First-principles data

SnSi₅C₆ (P3m1) by DFT (PBEsol) -> lowest optical phonon frequency at Γ (imaginary shown as negative) 89.90 cm-1, orientationally averaged electronic relative permittivity ε_r,∞ 7.622
KCo₂Se₂ (I4/mmm), at 1.5 gigapascals by r2SCAN meta-GGA -> calculated VBM–CBM gap 0.0 eV
BaPbOS (R3m) by DFT (PBE) -> cell length a 4.119 Å, c-axis lattice parameter 20.47 Å, mass per unit volume 6.503 g cm⁻³, mean distance to the closest neighbouring atom 2.769 Å, minimum distance from Pb to its nearest neighbors 2.879 Å, distance from lead to the furthest atom in its first coordination sphere 2.953 Å
fluorite calcium fluoride by DFT (PBEsol) -> calculated smallest valence-to-conduction band gap at the same k-point 7.180 eV [lab value: smallest direct gap = 12.1 eV (far-UV reflectance)]
cubic potassium niobate, -2.4% [111] uniaxial strain by rev-vdW-DF2 -> cell volume per atom 13 Å³ per atom [lab value: unstrained KNbO3 (P4mm): volume = 12.98 Å³/atom (diffraction)]
monoclinic hafnium oxide (P2₁/c) by DFT (PBE) -> conduction-band effective mass 1.28 m_e
BaZrSi2 (Amm2) by MACE-MPA-0 (machine-learned potential) -> cell volume per atom 26 Å³ per atom
MgPbSSe (R3m) by revPBE -> cell volume per atom 24 Å³ per atom
MgHgCrF₆ (P4₂nm) by PBE+U -> cell length a 4.931 Å, c-axis lattice parameter 10.32 Å
Fe₃Co₂Pt (Cmmm) by DFT (PBEsol) (remark: doubtful: it includes the strain energy of another functional's geometry) -> heat of formation 0.0 eV/atom
MoCo₂ (Fd3̄m), +1.5% [001] uniaxial strain by DFT-LDA (remark: doubtful) -> total energy per atom referenced to zero strain 2.500 meV per atom, σ_uniaxial (tensile > 0) 4.778 GPa
CdZn3O4 (Cm) by SevenNet-l3i5 (machine-learned potential) -> Hill-averaged shear modulus G_H 31.26 GPa, E_VRH 86.24 GPa
Ga₃AlN₃P (Cm), uniaxial strain ∥ [001]: -3%, transverse dimensions constant by DFT (PBEsol) -> calculated VBM–CBM gap 0.0 eV
zinc oxide (P4/nmm) by PBE+D3(BJ) -> cell volume per atom 13 Å³ per atom [lab value: ZnO (P63mc): volume = 11.90 Å³/atom (293 K, diffraction)]
RuCoSn₂ (P6/mmm) by DFT-LDA -> magnetization M 0.0 Bohr magnetons per atom
ordered Ge₁.₅Si₁.₅N₄ (R3), -0.5% [0001] uniaxial strain by HSE06@PBE -> calculated VBM–CBM gap 4.3 eV
CdMnTe₂ (Cm), uniaxial strain ∥ [100]: +3%, transverse dimensions constant by SevenNet-l3i5 (machine-learned potential) -> total energy per atom referenced to zero strain 5.169 meV per atom, σ_uniaxial (tensile > 0) 1.611 GPa
InGa5N6 (Cm), +1% uniaxial strain along [001] by GFN1-xTB (tight binding) -> cell volume per atom 14 Å³ per atom
TiSeTe, freestanding sheet by DFT (PBE) (remark: doubtful) -> work function φ 4.8 eV
Zn5SSe4 (R3m), +1% biaxial strain in the (0001) plane by PET-MAD-S 1.6+D3(BJ) (machine-learned potential) -> cell volume per atom 22 Å³ per atom
WMoS₃Se (Cm), (100) in-plane biaxial strain of +1.5%, no out-of-plane cell relaxation by DFT (PBE) -> conduction-band effective mass 0.55 m_e
CoAgCu₃ (I4mm), +1.6% (001) biaxial strain by DFT (PBEsol) -> cell length a 2.650 Å, c-axis lattice parameter 17.59 Å, mass per unit volume 9.608 g cm⁻³, mean distance to the closest neighbouring atom 2.512 Å, minimum distance from Ag to its nearest neighbors 2.650 Å, distance from silver to the furthest atom in its first coordination sphere 2.715 Å
ordered Sn₀.₃₇₅Ge₀.₆₂₅ (Cm) by RPBE (remark: doubtful: it includes the strain energy of another functional's geometry) -> heat of formation 0.1 eV/atom
Sc₆GaAlN₈ (P3m1) by MACE-MPA-0 (machine-learned potential) (remark: doubtful; without LO-TO splitting) -> ω_max(Γ) 582 cm-1